## PbFBr, two-dimensional structure
HSE results
theoretical energy gap: 4.1 eV

## In2Ag2Au7 (C2/m), -0.5% [001] uniaxial strain
WC results
theoretical energy gap: 0.0 eV

## RhSrNaF6 (P312), +2.4% (0001) biaxial strain, out-of-plane dimension fixed
HSE results
theoretical energy gap: 4.6 eV

## Al8Ir (I4/mmm), -2.25% biaxial strain parallel to (110)
SCAN results
theoretical energy gap: 0.0 eV

## Fe14MnSi (Cmmm), +1.5% [100] uniaxial strain
GGA-PBEsol results
theoretical energy gap: 0.0 eV

## Sr2CuGaO3S (P4/nmm)
r²SCAN results
theoretical energy gap: 1.2 eV
experiment: band gap 2.43 eV (powder, diffuse reflectance)

## In4NP2Sb (P3m1), P3m1 ordering, 20% unlike pairs
r²SCAN results
theoretical energy gap: 0.0 eV

## Sc4RuCu2Zn (R-3m)
HSEsol results
theoretical energy gap: 0.0 eV

## Ni2BC (P-1)
HSE results
theoretical energy gap: 0.0 eV

## WVO4 (Pmn21)
DFT-LDA results
theoretical energy gap: 0.0 eV

## ordered Cd0.5Zn0.5Se (Amm2)
HSE results
remark: doubtful
theoretical energy gap: 0.3 eV
experiment: Cd0.5Zn0.5Se (alloy, F-43m): band gap 2.1 eV (experimental value quoted from Adachi's 2009 compilation)

## neptunium(III) chloride (NpCl3) (P63/m), +0.5% [0001] uniaxial strain
GGA-PBEsol results
remark: doubtful: the gap is so narrow that the bands may be crossed or inverted
theoretical energy gap: 0.1 eV

## C10H10O4Te2 (P-1)
HSE06+D3 results
theoretical energy gap: 3.4 eV

## germanium(IV) oxide (GeO2) (C2/m)
DD-RSH-CAM+SOC results
theoretical energy gap: 9.4 eV
experiment: GeO2 (rutile, P42/mnm): band gap 4.6 eV

## Pt3Sr4P (Pmm2)
rMS-RPBEl results
theoretical energy gap: 0.0 eV

## SnPtSSe3 (Pm)
DFT-LDA results
theoretical energy gap: 0.4 eV

## VCo (Pm-3m)
r²SCAN results
theoretical energy gap: 0.0 eV

## UTlF6 (R-3)
PBEsol+U results
theoretical energy gap: 3.9 eV

## CuCoNb2 (I4/mmm), +1.5% [110] uniaxial strain
GGA-PBEsol results
theoretical energy gap: 0.0 eV

## CaSn2Bi2 (P63/mmc)
GGA-PBEsol results
theoretical energy gap: 0.0 eV

## In3AgAu2Y2Ca (Imm2)
HISS results
theoretical energy gap: 0.0 eV

## Al3Co6Y2B (P-6m2), cell parameters taken from Y2Ir6Al3B
HSE results
theoretical energy gap: 0.0 eV

## Mo3S4Se2 (Cm), -1.5% biaxial strain parallel to (001)
HSE06+D3 results
theoretical energy gap: 1.5 eV

## Ni4Pd4Fe (C2/m), -1% biaxial strain parallel to (100)
GGA-PBEsol results
theoretical energy gap: 0.0 eV

## TaGaBa2O6 (Fm-3m)
r²SCAN results
theoretical energy gap: 4.4 eV

## AlGa3PSb3 (Pmm2)
HSE12s+SOC results
theoretical energy gap: 0.6 eV

## Pb3SnS4 (Pmn21)
HSE results
theoretical energy gap: 0.8 eV

## BaSr2S3 (C2/m)
r²SCAN results
theoretical energy gap: 2.8 eV

## Pd2FeMn3 (P4/mmm)
WC results
theoretical energy gap: 0.0 eV

## hexagonal FeGe (P6/mmm), +0.8% uniaxial strain along [11-20]
r²SCAN results
theoretical energy gap: 0.0 eV
experiment: unstrained FeGe (hexagonal kagome (CoSn type), P6/mmm): band gap 0 eV (metallic, no gap)

## Ga2STe2 (C2/m), +1.2% shear, axes [001] and [010]
HSE06+D3(BJ) results
theoretical energy gap: 1.6 eV

## Fe3CrV8 (C2/m)
PBEsol+DMFT results
theoretical energy gap: 0.0 eV